Na2 Te1 in Fm-3m / PET-MAD (a learned potential that was trained on r²SCAN), at its own relaxed structure and not DFT's / formation energy from the elements -1.1 eV per atom; vs measured: formation enthalpy -84 kcal/mol, or -1.21 eV/atom (298 K)
Au1 Hf2 in I4/mmm / LDA / lattice parameter a 3.182 angstrom / lattice parameter c 11.417 angstrom; vs measured: a = 3.231, c = 11.606 Å (C11b)
C2 Ca1 in I4/mmm / MACE-MPA-0 (a learned potential that was trained on PBE), at its own relaxed structure and not DFT's / volume per atom 16 A^3/atom; vs measured: C2 Ca1 (P-1): volume 16.32 Å³/atom (diffraction)
ICl in P21/c / HSE06+D3 / lattice parameter a 11.904 angstrom / lattice constant b 4.294 angstrom / lattice parameter c 11.622 angstrom / lattice angle β 116.59 degrees
sperrylite (PtAs2) / LDA / isotropic shear modulus 96.5 GPa / polycrystalline elastic modulus E 242 GPa / polycrystalline Poisson's ratio ν 0.254 / C11 342 GPa / C12 75.5 GPa / C13 75.5 GPa
Ga1 Nd1 O3 in Pnma / PBEsol / lattice parameter a 5.530 angstrom / lattice constant b 7.703 angstrom / lattice parameter c 5.411 angstrom; vs measured: a = 5.495, b = 7.687, c = 5.418 Å (diffraction, on the paper's own axes)
trirutile ZnTa2O6 / PBE+D3 / εs 42; vs measured: ZnTa2O6 (Pbcn): static permittivity 38 (ceramic, at microwave frequency)
FeSi-type OsSi / r²SCAN / volume per atom 13 A^3/atom; vs measured: volume 13.22 Å³/atom (diffraction)